Co2Ge2K (I4/mmm, no. 139) by r²SCAN -> bulk modulus 17 GPa
CoMnTe2 (P-4m2, no. 115) by r2SCAN+rVV10 -> bulk modulus 20 GPa
H2Se3Ti3 (P-62m, no. 189) by r²SCAN -> bulk modulus 113 GPa
CuMnO4Sb (Imma, no. 74) by r2SCAN+U -> bulk modulus 112 GPa
H6MgSc3 (R-3m, no. 166) by r²SCAN -> bulk modulus 80 GPa
Ca4MgFe8O17 (C2) by r2SCAN+U -> bulk modulus 154 GPa
Mg6N7Ti8 (R-3m, no. 166) by r²SCAN -> bulk modulus 110 GPa
Sr2AuHg (Fm-3m) by r2SCAN+rVV10 -> bulk modulus 41 GPa
CoGa2Pd (Fm-3m, no. 225) by r²SCAN -> bulk modulus 147 GPa
Mn2MoTi (Fm-3m, no. 225) by r²SCAN -> bulk modulus 245 GPa
As5Cd2Th7 (Cmmm, no. 65) by r²SCAN -> bulk modulus 93 GPa
Al3AsLi2S4 (I-4m2, no. 119) by r²SCAN -> bulk modulus 55 GPa
Cd3Te4Zn (P-43m, no. 215) by r2SCAN+rVV10 -> bulk modulus 45 GPa
epsilon-Fe3Ge by r²SCAN -> bulk modulus 143 GPa
AsRh2 (Fm-3m, no. 225) by r²SCAN -> bulk modulus 211 GPa
Al6Ca10N30Si13 (P1, no. 1) by r²SCAN -> bulk modulus 168 GPa
Fe4Sb4Ti3V (I-42m, no. 121) by r²SCAN -> bulk modulus 97 GPa
Al2B2GaMn4Mo2Zn4 (Cmmm, no. 65) by r²SCAN -> bulk modulus 127 GPa
Co3RhSn2Ti2 (Pn-3m, no. 224) by r²SCAN -> bulk modulus 176 GPa
CoIr (P63/mmc) by r²SCAN -> bulk modulus 281 GPa
BAsO4 (Cc) by r2SCAN+rVV10 -> bulk modulus 66 GPa; vs measured: BAsO4 (I-4): bulk modulus 49 GPa (powder, high-pressure X-ray diffraction)
Y4Fe3CoB4 (P-4m2) by r²SCAN -> bulk modulus 85 GPa
GeMnO4 (Pmmm, no. 47) by r²SCAN -> bulk modulus 255 GPa
CaCu3GeTc3O12 (R-3) by r2SCAN+U -> bulk modulus 230 GPa
C7HN (Pnma, no. 62) by r²SCAN -> bulk modulus 55 GPa
pyrochlore aluminum fluoride by r²SCAN -> bulk modulus 83 GPa; vs measured: AlF3 (R-3c): bulk modulus 53.06 GPa (powder, 295 K, diamond-anvil X-ray diffraction)
As2Au2BaSr (Pmma, no. 51) by r2SCAN+rVV10 -> bulk modulus 63 GPa
AlMnSi (P4/nmm, no. 129) by r²SCAN -> bulk modulus 187 GPa
InPt2Sb (P-6m2, no. 187) by r2SCAN+rVV10 -> bulk modulus 148 GPa
phosphorus pentasulfide (R3, no. 146) by r2SCAN+D4 -> bulk modulus 6 GPa
FeNb15O11 (P4/mmm, no. 123) by r²SCAN -> bulk modulus 228 GPa
N2NiTa (C2/m, no. 12) by r²SCAN -> bulk modulus 220 GPa